DFT results

## NaLiLu2(NO3)8 in P1, (110) surface
DFT (r2SCAN) results
surface formation energy: 0.07 J/m2

## monoclinic NaMoSi2O6 in C2/c, #15
hybrid DFT (HSE06) results
calculated E_gap: 3.81 eV

## FeGa2Ge in P42nm
DFT (r2SCAN) results
calculated min. direct gap: 0.27 eV

## In2VAsSe6 in P-1
r²SCAN+rVV10 results
E_f: -0.61 eV per atom

## trigonal MgBeSiC2 in P3m1, #156
DFT (r2SCAN) results
theoretical density: 2.99 g/cc
energy above the convex hull of competing phases: 59 meV/atom
cohesive energy Ec: 5.23 eV per atom

## TiTa4C4As in P63/mmc
DFT (r2SCAN) results
theoretical density: 12.29 g/cc
energy above the convex hull of competing phases: 55 meV/atom
cohesive energy Ec: 7.71 eV per atom
total density of states (TDOS) at EF: 0.32 per eV per atom

## tetragonal Mn3GeC in I4/mcm, #140
DFT (r2SCAN) results
G: 92 GPa
Young's modulus: 227 GPa

## hexagonal Ge2Sb2Te5 in P-3m1
r²SCAN+D4 results
bulk modulus B0: 34 GPa
measured: bulk modulus 44 GPa (trigonal, Birch-Murnaghan fit)

## HgZn2In4Se9 in C2
r²SCAN+rVV10 results
net magnetic moment μ: 0.00 μB per atom

## Cr6C in C2/m
DFT (r2SCAN) results
remark: the magnetic order is undecided
maximum on-site magnetic moment: 1.18 μB
μ_0M_s: 0.08 T
modulus of the electron spin polarization P(EF): 6 %

## cubic FeI3 in Fd-3m, #227
r²SCAN+U+rVV10 results
bulk modulus B0: 20 GPa

## cubic Fe3PtN in Pm-3m, #221, double counting: fixed, bands: r2scan, kelvin: 600
r²SCAN+DMFT at 600 K with a fixed double counting results
magnetic-ion character at the poorer band edge in DMFT, set to 0 if gapless or if a wide band determines the gap: 0.00 %
average long-lived magnetic moment of the Fe atoms from DMFT: 1.72 μB

## monoclinic MnAl2 in C2/c, #15
DFT (r2SCAN) results
atomic volume: 14.1 A^3/atom

## tetragonal TiAu4 in I4/m, #87, double counting: fixed, bands: pbesol, kelvin: 600
PBEsol+DMFT at 600 K with a fixed double counting results
magnetic-ion character at the poorer band edge in DMFT, set to 0 if gapless or if a wide band determines the gap: 0.00 %

## Bi2Ga4O9 in Pbam
r²SCANh results
calculated E_gap: 4.19 eV
measured: band gap 2.75 eV (powder)

## monoclinic Zr3Se5 in C2/m, #12
r²SCAN+rVV10 results
atomic volume: 23.9 A^3/atom